Calculated properties

When Ga1 Sb1 Se2 Te1 in #160 is calculated with PBE+D3(BJ), the lattice constant a is 3.934 Å, the lattice constant c is 28.12 Å, the density is 6.306 g/cm³, the mean distance to the nearest neighbour is 2.762 Å and the mean spacing of the layers is 9.375 Å.
When NbWMo2 in Cmm2 is calculated with PBE, the density of states within about 0.2 eV of the Fermi level is 0.484 states/eV per atom and the mean Fermi velocity is 6.854 10⁵ m/s.
We ran PBEsol+D3 on the (110) Li2 O3 Si1 surface in #36 (9.3 Å thick film) (remark: doubtful: it includes the strain energy of another functional's geometry) and found that its surface energy is 1.23 J/m².
When Co2 Cu1 Ni2 in #166 is calculated with EAM (force field), the volume is 11.2 Å³ per atom.
We ran PBEsol on diamond-cubic Ge and found that its density of states within about 0.4 eV of the Fermi level is 0.041 states/eV per atom, its shear modulus (Hill average) is 47.33 GPa, its Young's modulus (Hill average) is 115.3 GPa, its elastic constant C11 is 115.0 GPa, its elastic constant C12 is 44.83 GPa and its elastic constant C44 is 57.84 GPa. Measurements on Ge (Fd-3m) find a shear modulus of 56.6 GPa (diamond, isotropic polycrystal average), a Young's modulus of 131.6 GPa (isotropic aggregate from single-crystal data), a C11 of 128.5 GPa, a C12 of 48.2 GPa (single crystal) and a C44 of 67.7 GPa (diamond structure, 298 K).
We ran PET-OMAD-S+D3(BJ) (machine-learned potential) on ordered AlAs0.5Sb0.5 in #115 and found that its volume is 25.1 Å³ per atom.
We ran HSE06@PBE on a neutral Ga-on-Al antisite (6-fold site) in GaAlO3 in P1 (30-atom cell) and found that its calculated widest gap near the Fermi level is 4.670 eV and its calculated gap between filled and empty levels is 4.670 eV. As measured, GaAlO3 (alloy, R-3c) has a band gap of 6.45 eV (film, XPS energy-loss onset).
When the (110) antifluorite Na2Te surface (10.2 Å thick film) is calculated with PBE (remark: doubtful: it includes the strain energy of another functional's geometry), the surface energy is 0.27 J/m².